DFT results

GGA-PBEsol predicts that VW3S4Te4 in P3m1 has a net magnetization of 0.05 μ_B/atom.
r²SCAN predicts that CsLaCdTe3 in No. 63 has a mean atomic volume of 41.0 Å³/atom. Experimentally, it has a volume of 39.28 Å³/atom (293 K, diffraction).